Crystal; Symmetry; System; Method; Result; lab value
N1 P1 Se1; P32, trigonal; -; hybrid DFT (HSE06); mean electron mass 0.87 electron masses; -
CsKAg2O4; C2; -2% biaxial strain in the (001) plane; DFT (r2SCAN); "energy relative to the unstrained cell 2.369 meV/atom; mean in-plane stress, positive in tension -0.877 GPa"; -
Ag4SnSb; P4/mmm; -; AM05; energy of formation 0.03 eV per atom; -
ordered Sc0.75Al0.25N; Cmmm, orthorhombic; -1% equibiaxial strain in (001); hybrid DFT (HSE06); computed band gap 1.24 eV; -
Föppl-structure lithium peroxide; -; -; PBE0; computed smallest direct gap 5.125 eV; optical gap = 3.0 eV (powder, 295 K, UV/Vis diffuse reflectance)
Bi1 Cs1 Na2; Fm-3m, cubic; -; PET-OMat-S (machine-learned potential); "shear modulus (Hill average) 6.02 GPa; Young's modulus (Hill average) 15.89 GPa; elastic constant C11 27.93 GPa; elastic constant C12 8.22 GPa; elastic constant C44 4.27 GPa; Poisson's ratio (Hill average) 0.321"; -
CsAsS2; R-3m; -; DFT (PBEsol); computed band gap 0.87 eV; -
NaCuZnSnSe4; I-4; -; DFT (r2SCAN); volume 25.7 Å³ per atom; -